Computed values

Ag3BiCd2O6 (C2/m)
functional: DFT-PBEsol
density of states within about 0.4 eV of the Fermi energy: 0.243 states/eV per atom
isotropic shear modulus μ (Hill approximation): 21.52 GPa
Young's modulus (Voigt–Reuss–Hill average): 60.29 GPa
isotropic Poisson ratio (VRH): 0.401
longitudinal wave speed c_L in a polycrystal: 4.133 km/s
isotropic aggregate V_S: 1.683 km/s

AlHf2Rh6Sc3 (Immm), -1.2% biaxial strain in the (010) plane
functional: AM05
density of states within about 0.4 eV of the Fermi energy: 0.621 states/eV per atom

Bi5Ga5InP (P3m1)
functional: DFT (LDA)
density of states within about 0.4 eV of the Fermi energy: 0.177 states/eV per atom

FeRh4 (I4/m)
functional: SOGGA
remark: not the ground state
density of states within about 0.4 eV of the Fermi energy: 1.251 states/eV per atom
electron spin polarization in an energy window around E_F: 6.03 %
maximum site-projected spin moment: 2.706 μB

P2Se4Ti3Zr (Pm)
functional: DFT-r2SCAN
density of states within about 0.4 eV of the Fermi energy: 0.377 states/eV per atom

CoNi3 (P4/mmm)
functional: DFT (LDA)
density of states within about 0.4 eV of the Fermi energy: 1.427 states/eV per atom
electron spin polarization in an energy window around E_F: -55.10 %
maximum site-projected spin moment: 1.636 μB
experiment: CoNi3 (Fm-3m): ordered moment 1.9 μB (for Co, neutron diffraction)

HfWSi (P4/nmm)
functional: DFT-r2SCAN
density of states within about 0.4 eV of the Fermi energy: 0.514 states/eV per atom
highest Gamma-point phonon wavenumber of the calculated cell: 375.0 cm^-1

Ga4Mn (Im-3m), +2% biaxial strain in the (111) plane
functional: DFT-r2SCAN
density of states within about 0.4 eV of the Fermi energy: 0.256 states/eV per atom
highest Gamma-point phonon wavenumber of the calculated cell: 343.5 cm^-1
maximum site-projected spin moment: 2.121 μB
strain energy: 8.575 meV atom⁻¹
average in-plane stress (σ_xx + σ_yy)/2 (tensile > 0): 3.810 GPa
experiment: Ga4Mn (Im-3m): ordered moment 0.8 μB (for Mn, at 1.5 K, by neutron powder diffraction, on a polycrystal)

BiCo4In4Sb3 (P-43m)
functional: DFT-HSE06
density of states within about 0.4 eV of the Fermi energy: 0.551 states/eV per atom

Zr4Sc2C3 (C2/m)
functional: BEEF-vdW
density of states within about 0.4 eV of the Fermi energy: 0.671 states/eV per atom
highest Gamma-point phonon wavenumber of the calculated cell: 553.7 cm^-1

Ba2Cd2Cu4HgZn (C222)
functional: DFT (LDA)
density of states within about 0.4 eV of the Fermi energy: 0.509 states/eV per atom

Ir3NiPd2Sc6 (Cmmm)
functional: DFT (LDA)
density of states within about 0.4 eV of the Fermi energy: 0.593 states/eV per atom